First-principles data

## tetragonal ordered SrS0.5Te0.5 (space group P4/mmm)
DD-RSH-CAM results
calculated band gap: 3.2 eV

## trigonal ZrSiCSn (space group P3m1)
HSE06 results
calculated band gap: 0.0 eV

## B3 AlP, (111) biaxial strain, ε = -1.5%
r²SCAN0 results
calculated band gap: 3.0 eV
observed: unstrained AlP (F-43m): band gap = 2.49 eV (300 K, indirect)

## tetragonal AgInTe2 (space group P-4m2)
HSE06 results
calculated band gap: 0.7 eV
observed: AgInTe2 (I-42d): band gap = 0.96 eV

## orthorhombic NbZr2C (space group Cmcm), (010) biaxial strain, ε = +3%
LDA results
calculated band gap: 0.0 eV

## trigonal BSe (space group P-3m1), lattice parameters set to BS values
rev-vdW-DF2 results
calculated band gap: 1.7 eV

## Te2Se (space group R3m), -2.4% biaxial strain in the (0001) plane
evGW@r²SCAN results
calculated band gap: 0.7 eV

## CuInAl3GaO8 (space group R3m), -0.5% biaxial strain in the (0001) plane
M06 results
calculated band gap: 2.2 eV

## monoclinic Ga3As2Sb (space group Cm)
r²SCAN+SOC results
calculated band gap: 0.0 eV

## Mg2In2S2Se3 (space group P-3m1)
r²SCAN+D3(BJ) results
calculated band gap: 1.2 eV

## hexagonal Fe3Zn (space group P-6m2)
optB86b-vdW results
calculated band gap: 0.0 eV

## monoclinic Ti3S3Se2Te (space group Cm)
r²SCAN+SOC results
calculated band gap: 0.0 eV

## monoclinic AlPO4 (space group P21)
r²SCAN results
calculated band gap: 6.3 eV
observed: AlPO4 (phase not stated): optical gap = 8.1 eV

## trigonal Ca3Mg2Cu2As4 (space group P-3m1)
LAK results
calculated band gap: 0.7 eV

## rhombohedral NaRhS2 (space group R-3m)
r²SCANh results
calculated band gap: 1.9 eV

## ZrAuCu (space group I4mm)
HSE06 results
calculated band gap: 0.0 eV

## ZrOSe (space group P4/nmm), on the lattice of ZrOS
HSE06 results
calculated band gap: 0.9 eV

## trigonal NaFeO6I (space group P312)
HSE06 results
calculated band gap: 3.0 eV

## tetragonal MgZn2WN4 (space group I-42m)
B1WC results
calculated band gap: 3.5 eV

## tetragonal RePt8 (space group I4/mmm)
HSE06 results
calculated band gap: 0.0 eV

## orthorhombic Ga3Sb2N (space group Cmc21)
PBEsol results
calculated band gap: 0.0 eV

## trigonal ordered In0.5Al0.5P (space group P3m1)
DD-r²SCANH results
calculated band gap: 2.3 eV
observed: In0.5Al0.5P (zincblende random alloy, F-43m): smallest direct gap = 2.6 eV (film, low-temperature optical absorption)

## SrCa3Cd2O6 (space group C2)
M05 results
calculated band gap: 4.5 eV

## akimotoite (MgSiO3) (space group R-3)
HSE06 results
calculated band gap: 8.2 eV
observed: MgSiO3 (enstatite, Pbca): band gap = 8.8 eV (300 K, normal-incidence specular reflectance)

## wurtzite MgTe
TASK results
calculated band gap: 4.9 eV
observed: band gap = 3.49 eV (β, wurtzite, direct)

## CaSnO3 (space group R-3)
HSE06 results
calculated band gap: 4.8 eV
observed: band gap = 4.4 eV (powder, optical absorption)

## Rb2HfClBr5 (space group I4mm)
DD-RSH-CAM results
calculated band gap: 6.0 eV

## trigonal CV2 (space group P-3m1), +5.4% [0001]/[1-100] shear strain
HSE06 results
calculated band gap: 0.0 eV
observed: unstrained VC0.5 (alloy, orthorhombic, Pbcn): band gap = 0 eV (a metal, no gap)

## zinc-blende BP (space group F-43m)
WC results
calculated band gap: 1.3 eV
observed: band gap = 2.0 eV (adamantine, 300 K)

## tetragonal Ag2AuTlTiO4 (space group P-42m)
mBEEF results
calculated band gap: 0.7 eV

## trigonal CsTiO6Cl (space group P312)
TASK results
calculated band gap: 2.2 eV

## orthorhombic Zr2TiHfO8 (space group C222)
vdW-DF results
calculated band gap: 3.0 eV